1. delafossite copper aluminum oxide (No. 166): r2SCAN meta-GGA crystallographic density Dx 5.14 g/cm3, energy relative to competing phases -29 meV/atom, cohesive energy (E_coh) 5.58 eV/atom; vs experimental value: density 5.104 g/cm³ (rhombohedral, X-ray)
2. Th3Be2Si3H (No. 189): anisotropic Eliashberg theory in PBEsol critical temperature within the anisotropic Migdal–Eliashberg formalism 0.0 K
3. PbCdS2 (No. 166): DFT (PBEsol) static k value 61
4. ClOF3 (P-1): r²SCAN+rVV10 E_f -0.6 eV/atom
5. KSrBi (P63/mmc): r2SCAN meta-GGA mean atomic volume 37 Å3/atom
6. Rb2Na2BaP2 (No. 166): r2SCAN meta-GGA electronic dielectric constant 6.50
7. ordered AgI0.75Br0.25 (No. 221): r²SCAN+rVV10 mean atomic volume 27 Å3/atom
8. YCuSb2 (P4/nmm): r²SCAN+rVV10, for the best-conducting or the mean polarisation first plasmon energy Ep (best-conducting or mean polarisation) 15.43 eV
9. LiBaBr3 (No. 63): r²SCAN+rVV10 E_f -2.2 eV/atom
10. BeAs (P4/nmm): r²SCAN+rVV10 mean atomic volume 17 Å3/atom
11. Ra3Al2Sn2 (No. 71): r2SCAN meta-GGA net magnetic moment μ 0.0 μ_B/atom
12. PbC4O4 (C2/m): r2SCAN meta-GGA net magnetic moment μ 0.0 μ_B/atom
13. niobium monoxide (No. 221): r2SCAN meta-GGA lowest principal value of ρe-ph at room temperature from the r2SCAN functional 18.54 uOhm cm, ratio of the largest to the smallest principal resistivity calculated with r2SCAN 1, ρph(77 K) from Ziman's resistivity formula 2.06 uOhm cm, phonon-limited temperature coefficient of resistivity α (r2SCAN, 300 K) 0.39 % per K, Drude momentum relaxation time at room temperature calculated with r²SCAN 9.1 fs, r2SCAN plasma frequency 5.38 eV
14. CaAu2 (Imma): r2SCAN meta-GGA mean atomic volume 22 Å3/atom; vs experimental value: volume 21.88 Å³/atom (diffraction)
15. Hg3Nb2O2F8 (P1): r²SCAN+rVV10 calculated Kane energy EP of the lowest direct interband transition 3.41 eV
16. GaGeP (No. 156): r2SCAN meta-GGA minimum interband spacing to the next-higher band over near-edge electron states 0.47 eV, closest approach in energy of the top valence band to the next lower band around the VBM 0.00 eV, splitting between the spin-up and spin-down conduction band minima 0.00 eV, absolute VBM offset between spin channels 0.00 eV, larger of the average electron and hole effective masses 0.46 m_0
17. K3Cu3Sb2 (No. 166): r²SCAN+rVV10 with independent particles and HSE06's gap, where absorption reaches 1 per μm absorption onset (α = 1 μm⁻¹) 1.83 eV
18. defect chalcopyrite mercury thiogallate (No. 82): r2SCAN meta-GGA E_f -0.7 eV/atom
19. B2O3 (Cmcm): r2SCAN meta-GGA calculated smallest direct gap 6.60 eV
20. CsRb(BF4)2 (No. 166): HSE06 hybrid DFT calculated smallest direct gap 10.09 eV
21. D022 TaAl3 (I4/mmm): r2SCAN meta-GGA crystallographic density Dx 6.95 g/cm3, energy relative to competing phases -119 meV/atom, cohesive energy (E_coh) 5.05 eV/atom, N(EF) 0.16 per eV per atom; vs experimental value: density 7.02 g/cm³ (298 K), cohesive energy 4.79 eV per atom (DO22, derived from heat of formation)
22. antimony oxychloride (No. 11): HSE06 hybrid DFT calculated band gap 3.1 eV
23. ordered Zr0.5Ti0.5 (No. 187): r2SCAN meta-GGA E_f 0.0 eV/atom
24. Na2CuNbS4 (No. 111): r2SCAN meta-GGA energy relative to competing phases 39 meV/atom
25. CaHgO2 (No. 166): r2SCAN meta-GGA highest zone-centre vibrational wavenumber excluding the longitudinal-optical (LO) shift 667 1/cm, position of the strongest Raman peak between 120 and 400 cm⁻¹ 249 1/cm, absolute Raman efficiency of the dominant line in the 120–400 cm⁻¹ window 228.6 10⁻⁹ per cm and steradian, total Raman scattering efficiency in the 120–400 cm⁻¹ range (excluding LO modes) 228.6 10⁻⁹ per cm and steradian, area of the dominant Raman band in the 120–400 cm⁻¹ window normalised to the whole-spectrum area 22 %
26. BaInAl3 (No. 107): r2SCAN meta-GGA crystallographic density Dx 4.41 g/cm3, energy relative to competing phases 15 meV/atom, cohesive energy (E_coh) 3.37 eV/atom, N(EF) 0.24 per eV per atom
27. LaLu5RhAg3 (P4mm): r2SCAN meta-GGA net magnetic moment μ 0.0 μ_B/atom
28. Cs2NaYCl6 (Fm-3m): r²SCAN+rVV10 (remark: without LO-TO splitting) highest optical phonon frequency at Γ 295 1/cm; vs experimental value: highest zone-centre phonon 285 cm⁻¹ (Raman spectroscopy)
29. La3SbN (No. 221): DFT (PBEsol) ξ_clean 71 nm, λ⟨ω²⟩ 196 meV², spread of SC gap Δ(k) over the FS 36 %, clean-limit London penetration depth 55 nm, logarithmically averaged phonon energy ħω_log 8.0 meV
30. rhodium(III) iodide (No. 12): r²SCAN+rVV10 net magnetic moment μ 0.0 μ_B/atom
31. AlSi3As (No. 9): HSE06 hybrid DFT calculated band gap 1.1 eV
32. La3ONS2 (No. 12): r2SCAN meta-GGA E_f -2.7 eV/atom